DFT results

compound & symmetry & system & experimental value & method & remark & result \\
\hline
rhombohedral Cd5Se4S & R3m & - & - & r2SCAN meta-GGA & - & volume per atom 28.1 Å³/atom \\
tetragonal BaZrN2 & P4/nmm & - & band gap 1.97 eV (polycrystal, optical absorption edge) & HSE06 hybrid DFT & - & computed bandgap energy 2.01 eV \\
orthorhombic Cs2Mg3Te4 & Ibam & - & - & r2SCANh & - & volume per atom 38.4 Å³/atom \\
monoclinic RbSO2F & P2_1/m & element: F, hole: whole & - & r2SCAN, with a whole hole & - & F K-edge energy at the first inflection point (full core hole) 685.0 eV; position of the first F K-edge XANES peak (full core hole) 685.4 eV; absorption cross-section at the first F K-edge peak with a full core hole 0.582 Mb; position of the fluorine K-edge absorption maximum in the full core-hole (FCH) approximation 685.4 eV \\
Fe3Co4Al & P4/mmm & (112) surface & - & r2SCAN meta-GGA & - & specific surface energy 2.66 J m⁻² \\
orthorhombic Hf3WN6 & Cmc2_1 & - & - & TASK & - & computed min. direct gap minus Eg (TASK mGGA) 0.29 eV \\
rhombohedral In3AlO6 & R-3 & - & - & TASK & - & computed min. direct gap minus Eg (TASK mGGA) 0.15 eV \\
triclinic CuZn2V2O8 & P-1 & - & - & r2SCAN+U & without scattering by spins & κL along a at 300 K (BTE, r2SCAN+U) 6.97 W/(m·K); κ_lat,b (300 K, BTE, r²SCAN+U) 5.96 W/(m·K); lattice thermal conductivity along the c axis at 300 K (BTE, r2SCAN+U) 4.57 W/(m·K); phonon thermal conductivity κph in the direction where it is highest, from the Boltzmann equation with r2SCAN+U at 300 K 7.49 W/(m·K); average κL at 300 K without isotope scattering (r2SCAN+U, phonon BTE) 5.82 W/(m·K) \\